We ran HSE06 on κ-Al2O3 and found that its calculated minimum direct band gap is 7.00 eV. Experimentally, Al2O3 (hR10, R-3c) has a band gap of 8.7 eV (ceramic, >99% purity). When CeNiZn (P-62m) is calculated with r2SCAN, the net spin moment is 0.15 μB/atom. We ran PBE0 on Ba15CaO4F24 (Cm) and found that its calculated VBM–CBM gap is 5.80 eV. We ran r2SCAN on SrLaGa3O7 (Cmm2) and found that its bulk modulus is 108 GPa. We ran RPBE on the (1 1 0) surface plane of tetragonal TaNb8 (I4/mmm) and found that its RPBE-calculated oxygen adsorption energy ΔE_O* is -2.056 eV. When rhombohedral Pb3CdSe4 (R-3m) is calculated with r2SCAN+rVV10, the formation energy per atom is -0.66 eV per atom. We ran r2SCAN on Hf3TiIn2C2 (P3m1) and found that its net spin moment is 0.00 μB/atom. When the (1 0 1) surface plane of cristobalite-like GeSe2 (I-42d) is calculated with r2SCAN+rVV10, the surface formation energy is 0.55 J/m2. We ran r2SCAN on rhombohedral NaBO2 (R-3c) and found that its mean atomic volume is 10.7 Å³ per atom. In experiments on it, the volume is 11.08 Å³/atom (diffraction). When Cr3Si-type V3Ge is calculated with PBEsol, the formation energy per atom is -0.39 eV per atom. Experimentally, it has a formation enthalpy of -141.2 kJ/mol (cubic, 298 K). When the (101) surface of Ce3B2N4 (Immm) is calculated with RPBE, the RPBE-calculated oxygen adsorption energy ΔE_O* is -2.365 eV. We ran r2SCAN on monoclinic Sc2ZrTe4 (C2/m) and found that its net spin moment is 0.00 μB/atom.